Simulation summary

We ran GGA-PBEsol on Sn2SbBr [P-6m2] and found that its V/N is 31 Å^3/atom.
We ran GGA-PBE on AlGaS3 [R3c] and found that its V/N is 18 Å^3/atom.
When tetragonal LaNbO4 is calculated with GGA-PBE, the V/N is 14 Å^3/atom. As measured, LaNbO4 (C2/c) has a volume of 13.95 Å³/atom (diffraction).
We ran PET-OMat-S+D3(BJ) (machine-learned potential) on Ga3S2Se [C2/m, No. 12] and found that its V/N is 23 Å^3/atom.
When vacancy-ordered double perovskite Cl6Cs2Sn is calculated with GGA-PBE, the V/N is 35 Å^3/atom. Experimentally, Cl6Cs2Sn (Fm-3m) has a volume of 30.97 Å³/atom (diffraction).
We ran GGA-PBEsol on ordered Na0.5K0.5Cl [Cmcm, No. 63] and found that its V/N is 28 Å^3/atom.
We ran GGA-PBEsol on As3GaIn2 [I-4m2, No. 119] and found that its V/N is 26 Å^3/atom.
We ran r²SCAN on BaSr2PbO [P4/mmm] and found that its V/N is 30 Å^3/atom.
When GeO8SiSn2 [P1, No. 1] is calculated with SevenNet-l3i5 (machine-learned potential), the V/N is 19 Å^3/atom.
We ran r²SCAN on CsScMoWO8 [P3m1] and found that its V/N is 20 Å^3/atom.
When Nb3Si8W [Immm, No. 71] is calculated with MACE-MPA-0 (machine-learned potential), the V/N is 14 Å^3/atom.
We ran EAM (force field) on CuPt [P4/mmm, No. 123] and found that its V/N is 13 Å^3/atom.
When PtCuAl4 [R-3m] is calculated with PET-MAD-S 1.6 (machine-learned potential), the V/N is 17 Å^3/atom.
When cubic AsGa is calculated with LDA, the V/N is 22 Å^3/atom. Measurements on it find a volume of 22.59 Å³/atom (diffraction).
When GaO3Y [R32, No. 155] is calculated with GGA-PBEsol, the V/N is 12 Å^3/atom.
When anatase-type O2Zr [I41/amd, No. 141] is calculated with GGA-PBE, the V/N is 15 Å^3/atom. Experimentally, O2Zr (P21/c) has a volume of 11.88 Å³/atom (diffraction).
We ran GGA-PBE on BaHfO9Sr2Ti2 [P-3m1, No. 164] and found that its V/N is 13 Å^3/atom.
We ran PET-OMat-S (machine-learned potential) on GeN8Si2Sn3 [Pm, No. 6] and found that its V/N is 14 Å^3/atom.
When rock-salt AgBr is calculated with r²SCAN, the V/N is 24 Å^3/atom. Measurements on it find a volume of 24.07 Å³/atom (diffraction).
When BiO6Ru2Ti [R3, No. 146] is calculated with SevenNet-l3i5 (machine-learned potential) (remark: doubtful: it relaxed to a cell whose proportions differ from the given one's by over 8%), the V/N is 12 Å^3/atom.
When body-centered cubic Ag is calculated with r²SCAN, the V/N is 17 Å^3/atom. Experiment gives Ag (Fm-3m) a volume of 16.87 Å³/atom (diffraction).
We ran optB88-vdW on GeSb2SeTe3 [R3m, No. 160] and found that its V/N is 32 Å^3/atom.
When In3AlGaAsSb4 [Cm] is calculated with LDA, the V/N is 30 Å^3/atom.
We ran r²SCAN on HfN [P63/mmc, No. 194] and found that its V/N is 12 Å^3/atom. Experiment gives HfN (Fm-3m) a volume of 11.53 Å³/atom (diffraction).
We ran PET-OMat-S (machine-learned potential) on NbO8SnV2 [Immm, No. 71] and found that its V/N is 12 Å^3/atom.
When β-Ge3N4 [P63/m] is calculated with PET-OMAD-S (machine-learned potential), the V/N is 12 Å^3/atom.
We ran GGA-PBEsol on pyrochlore Nd2O7Zr2 and found that its V/N is 14 Å^3/atom. In experiments on it, the volume is 13.86 Å³/atom (diffraction).
We ran PET-OMat-S (machine-learned potential) on RuNiAgAl2 [I4mm] and found that its V/N is 14 Å^3/atom.
We ran GGA-PBE on OTeZr [P213, No. 198] and found that its V/N is 19 Å^3/atom.
When AgSrZn2 [P4/mmm, No. 123] is calculated with r²SCAN, the V/N is 22 Å^3/atom.
We ran GGA-PBE on PtPdSi2 [Pmn21] and found that its V/N is 15 Å^3/atom.
We ran PET-MAD-S 1.6 (machine-learned potential) on AsBrCd2 [P3m1, No. 156] and found that its V/N is 31 Å^3/atom.